Calculated properties

r²SCAN+D3(BJ) predicts that SiF<sub>4</sub> (silicon tetrafluoride) (C2/c) (+2% (001) biaxial strain, out-of-plane dimension fixed) has an energy relative to the unstrained structure of 0.819 meV/atom and an avg. in-plane stress (+ = tension) of 0.446 GPa.

SevenNet-0 (machine-learned potential) gives Ag<sub>2</sub>MgBaAs<sub>2</sub>O<sub>8</sub> (P-3) a volume per atom of 14 Å³ per atom.

r²SCAN+D3(BJ) gives Zr<sub>3</sub>Se<sub>2</sub>Te<sub>4</sub> (P-3m1) a K<sub>0</sub> of 29 GPa.

SevenNet-l3i5 (machine-learned potential) predicts that Cu<sub>2</sub>LuO<sub>4</sub> (I4<sub>1</sub>/a) (uniaxially strained by -2% along [001]) has an energy relative to the unstrained structure of 3.964 meV/atom and a uniaxial stress (+ tensile, − compressive) of -5.936 GPa.

DFT-r2SCAN gives GaSc<sub>5</sub>Te<sub>4</sub> (I4/m) (external pressure of 0.5 GPa) an a-axis lattice constant of 9.231 Å, a unit-cell parameter c of 5.797 Å, a mass per unit volume of 5.411 g/cm3 and a mean nearest-neighbour (NN) spacing of 2.789 Å.

LDA+U predicts that PuCl<sub>3</sub> (plutonium trichloride) (P6<sub>3</sub>/m) has a net magnetization of 1.2 μB/atom.

BEEF-vdW predicts that PtReS<sub>2</sub>Se<sub>2</sub> (Cm) (remark: doubtful: it includes the strain energy of another functional's geometry) has a heat of formation of -0.1 eV/atom.

r²SCAN+SOC predicts that Zr6CuTe2 (P-62m) (remark: doubtful: it includes the strain energy of another functional's geometry) has a heat of formation of -0.6 eV/atom.

DFT-PBEsol predicts that GdVO4 (I41/amd) has a volume per atom of 14 Å³ per atom. As measured, it has a volume of 13.63 Å³/atom (diffraction).

r²SCAN+rVV10 gives MnCrF<sub>6</sub> (R-3) a volume per atom of 11 Å³ per atom.

DFT-HSE06 predicts that Hf2CSe (P63/mmc) (+2.4% biaxial strain in the (0001) plane, other dimensions held) has a calculated band-gap energy of 0.0 eV.

PET-OMat-S (machine-learned potential) predicts that Bi3RuTi2O9 (C2/m) (remark: without LO-TO splitting) has a highest optical phonon frequency at Γ of 646 cm^-1.

MACE-MPA-0 (machine-learned potential) gives Ga<sub>8</sub>NiCuRh<sub>6</sub> (I4/mmm) an elastic stiffness coefficient c<sub>44</sub> of 59.76 GPa, a Poisson's ratio (Voigt–Reuss–Hill average) of 0.373, a longitudinal acoustic velocity (polycrystalline average) of 4.802 km s⁻¹, a polycrystalline transverse sound velocity of 2.159 km s⁻¹ and a θ<sub>D</sub> from the mean sound velocity of 302.5 K.

DFT-PBEsol gives BiTi<sub>2</sub>Sc<sub>2</sub>Sb (I4mm) a heat of formation of -0.6 eV/atom.

rev-vdW-DF2 predicts that Co<sub>8</sub>HfMg<sub>3</sub> (P3m1) has a net magnetization of 0.7 μB/atom.

DFT-r2SCAN predicts that Ga<sub>2</sub>Rh<sub>3</sub>Mn (P-3m1) (parallel magnetic moments) has a largest atomic spin magnetic moment of 3.942 Bohr magnetons.